formula & symmetry & theory & remark & result & experiment \\
\hline
La$_{2}$FeAlO$_{6}$ & P4/mmm, no. 123 & MACE-MPA-0 (machine-learned potential) & - & elastic modulus C$_{44}$ 107.1 GPa; Poisson's ratio (Hill) 0.258; longitudinal sound velocity v$_{l}$ (polycrystalline) 6.971 km s⁻¹; transverse wave speed c$_{T}$ in a polycrystalline solid 3.984 km s⁻¹; elastic Debye temperature θ$_{D}$ 581.0 K & - \\
In$_{3}$PAs$_{2}$ & I$\bar{4}$m2, no. 119 & PBE & doubtful & elastic modulus C$_{44}$ 32.91 GPa; Poisson's ratio (Hill) 0.294; H$_{V}$ (empirical estimate) 3.739 GPa; longitudinal sound velocity v$_{l}$ (polycrystalline) 4.079 km s⁻¹; transverse wave speed c$_{T}$ in a polycrystalline solid 2.205 km s⁻¹; elastic Debye temperature θ$_{D}$ 239.8 K & - \\
Lu2O3 & R-3 & PBE & - & elastic modulus C$_{44}$ 57.74 GPa; Poisson's ratio (Hill) 0.258; longitudinal sound velocity v$_{l}$ (polycrystalline) 4.900 km s⁻¹; transverse wave speed c$_{T}$ in a polycrystalline solid 2.799 km s⁻¹; elastic Debye temperature θ$_{D}$ 377.2 K & Lu2O3 (Ia-3): Poisson's ratio 0.287 (293 K); Lu2O3 (Mn2O3 type, Ia-3): longitudinal speed of sound 5.073 km/s (polycrystal, 293 K, 96% dense, resonance), transverse speed of sound 2.772 km/s (polycrystal, 293 K, 96% dense, resonance), Debye temperature 376.1 K (polycrystal, 293 K, from elastic constants, 96% dense) \\
BaAl$_{2}$ZrO$_{6}$ & P4/mmm, no. 123 & PET-OMat-S (machine-learned potential) & - & elastic modulus C$_{44}$ 131.6 GPa; Poisson's ratio (Hill) 0.242; longitudinal sound velocity v$_{l}$ (polycrystalline) 7.602 km s⁻¹; transverse wave speed c$_{T}$ in a polycrystalline solid 4.433 km s⁻¹; elastic Debye temperature θ$_{D}$ 662.6 K & - \\
CdSnNSb & P3m1 & PET-OMat-S (machine-learned potential) & - & elastic modulus C$_{44}$ 7.04 GPa & - \\
AgCu$_{11}$Al$_{4}$ & P$\bar{4}$m2, no. 115 & PET-OMAD-S (machine-learned potential) & - & elastic modulus C$_{44}$ 82.62 GPa & - \\
Sn2Se3S & R-3m & MACE-MPA-0 (machine-learned potential) & - & elastic modulus C$_{44}$ 17.50 GPa; Poisson's ratio (Hill) 0.257; longitudinal sound velocity v$_{l}$ (polycrystalline) 3.431 km s⁻¹; transverse wave speed c$_{T}$ in a polycrystalline solid 1.963 km s⁻¹; elastic Debye temperature θ$_{D}$ 216.6 K & - \\
GaIn$_{2}$BBi$_{4}$ & P3m1, no. 156 & PET-OMat-S (machine-learned potential) & - & elastic modulus C$_{44}$ 14.20 GPa & - \\
CoPt$_{2}$Cu & R3m, no. 160 & EAM (force field) & - & elastic modulus C$_{44}$ 53.99 GPa; Poisson's ratio (Hill) 0.360; longitudinal sound velocity v$_{l}$ (polycrystalline) 4.110 km s⁻¹; transverse wave speed c$_{T}$ in a polycrystalline solid 1.921 km s⁻¹; elastic Debye temperature θ$_{D}$ 272.2 K & - \\
HgZnTe$_{2}$ & P6$_{3}$mc, no. 186 & PET-MAD-S 1.6 (machine-learned potential) & - & elastic modulus C$_{44}$ 16.62 GPa; Poisson's ratio (Hill) 0.314; longitudinal sound velocity v$_{l}$ (polycrystalline) 3.137 km s⁻¹; transverse wave speed c$_{T}$ in a polycrystalline solid 1.633 km s⁻¹; elastic Debye temperature θ$_{D}$ 171.5 K & - \\
MgCuZn$_{2}$O$_{4}$ & P$\bar{4}$2m, no. 111 & SevenNet-0 (machine-learned potential) & - & elastic modulus C$_{44}$ 49.53 GPa & - \\
CdZnSe2 & P3m1 & PET-OMat-S (machine-learned potential) & - & elastic modulus C$_{44}$ 17.25 GPa & - \\
Al3P2As & P3m1 & GFN1-xTB (tight binding) & - & elastic modulus C$_{44}$ 29.72 GPa; Poisson's ratio (Hill) 0.287; H$_{V}$ (empirical estimate) 5.200 GPa; longitudinal sound velocity v$_{l}$ (polycrystalline) 6.407 km s⁻¹; transverse wave speed c$_{T}$ in a polycrystalline solid 3.501 km s⁻¹; elastic Debye temperature θ$_{D}$ 418.3 K & - \\
Ga3PAs2 & I-4m2 & GFN1-xTB (tight binding) & - & elastic modulus C$_{44}$ 39.55 GPa; Poisson's ratio (Hill) 0.276; H$_{V}$ (empirical estimate) 4.813 GPa; longitudinal sound velocity v$_{l}$ (polycrystalline) 4.731 km s⁻¹; transverse wave speed c$_{T}$ in a polycrystalline solid 2.633 km s⁻¹; elastic Debye temperature θ$_{D}$ 304.9 K & - \\
Ti$_{6}$ZnSn & P$\bar{6}$m2, no. 187 & PET-OMAD-S (machine-learned potential) & - & elastic modulus C$_{44}$ 68.13 GPa; Poisson's ratio (Hill) 0.266; longitudinal sound velocity v$_{l}$ (polycrystalline) 5.859 km s⁻¹; transverse wave speed c$_{T}$ in a polycrystalline solid 3.309 km s⁻¹; elastic Debye temperature θ$_{D}$ 429.9 K & - \\
TaTiC & P3m1, no. 156 & PET-OMat-S (machine-learned potential) & - & elastic modulus C$_{44}$ 54.07 GPa; Poisson's ratio (Hill) 0.303; longitudinal sound velocity v$_{l}$ (polycrystalline) 5.478 km s⁻¹; transverse wave speed c$_{T}$ in a polycrystalline solid 2.912 km s⁻¹; elastic Debye temperature θ$_{D}$ 406.4 K & - \\
CsCl-type AgMg & - & PBEsol+D3(BJ) & - & elastic modulus C$_{44}$ 66.41 GPa & C44 47.55 GPa (beta', single crystal, 300 K) \\
CoCuAl & P3m1, no. 156 & SevenNet-0 (machine-learned potential) & - & elastic modulus C$_{44}$ 56.61 GPa; Poisson's ratio (Hill) 0.337; longitudinal sound velocity v$_{l}$ (polycrystalline) 5.716 km s⁻¹; transverse wave speed c$_{T}$ in a polycrystalline solid 2.834 km s⁻¹; elastic Debye temperature θ$_{D}$ 410.0 K & - \\
Hg2SSe & P-4m2 & SevenNet-0 (machine-learned potential) & - & elastic modulus C$_{44}$ 10.77 GPa; Poisson's ratio (Hill) 0.400; longitudinal sound velocity v$_{l}$ (polycrystalline) 2.789 km s⁻¹; transverse wave speed c$_{T}$ in a polycrystalline solid 1.139 km s⁻¹; elastic Debye temperature θ$_{D}$ 125.1 K & - \\
Pd & Fm$\bar{3}$m, no. 225 & r2SCAN & - & elastic modulus C$_{44}$ 63.43 GPa; melting temperature T$_{m}$ 1512 K; Poisson's ratio (Hill) 0.395; longitudinal sound velocity v$_{l}$ (polycrystalline) 4.538 km s⁻¹; transverse wave speed c$_{T}$ in a polycrystalline solid 1.890 km s⁻¹; elastic Debye temperature θ$_{D}$ 258.2 K & C44 71.7 GPa (single crystal), melting point 1552 °C (freezing point), Poisson's ratio 0.39 (fcc, 298 K, annealed), longitudinal speed of sound 4372 m/s (polycrystal, 293 K), transverse speed of sound 1900 m/s, or 1.9 km/s (fcc), Debye temperature 275 K \\
rutile SnO$_{2}$ & P4$_{2}$/mnm, no. 136 & CHGNet 0.3.0 (machine-learned potential) & - & elastic modulus C$_{44}$ 54.10 GPa; Poisson's ratio (Hill) 0.334 & C44 103 GPa (single crystal, ultrasonic pulse superposition), Poisson's ratio 0.29 (298 K) \\
Mg$_{4}$GeSiO$_{8}$ & F$\bar{4}$3m, no. 216 & r2SCAN & - & elastic modulus C$_{44}$ 130.5 GPa; Poisson's ratio (Hill) 0.236; longitudinal sound velocity v$_{l}$ (polycrystalline) 9.233 km s⁻¹; transverse wave speed c$_{T}$ in a polycrystalline solid 5.427 km s⁻¹; elastic Debye temperature θ$_{D}$ 839.9 K & - \\
wurtzite HgSe & P63mc & MACE-MPA-0+D3(BJ) (machine-learned potential) & - & elastic modulus C$_{44}$ 8.43 GPa; Poisson's ratio (Hill) 0.398; longitudinal sound velocity v$_{l}$ (polycrystalline) 2.701 km s⁻¹; transverse wave speed c$_{T}$ in a polycrystalline solid 1.110 km s⁻¹; elastic Debye temperature θ$_{D}$ 120.8 K & HgSe (F-43m): Poisson's ratio 0.361 (isotropic average of measured elastic constants), Debye temperature 151 K (from elastic constants, 10 MHz pulse-echo elastic constants) \\
NaBaF3 & Pm-3m & PBEsol & - & elastic modulus C$_{44}$ 19.91 GPa; Poisson's ratio (Hill) 0.279; longitudinal sound velocity v$_{l}$ (polycrystalline) 4.668 km s⁻¹; transverse wave speed c$_{T}$ in a polycrystalline solid 2.585 km s⁻¹; elastic Debye temperature θ$_{D}$ 348.5 K & - \\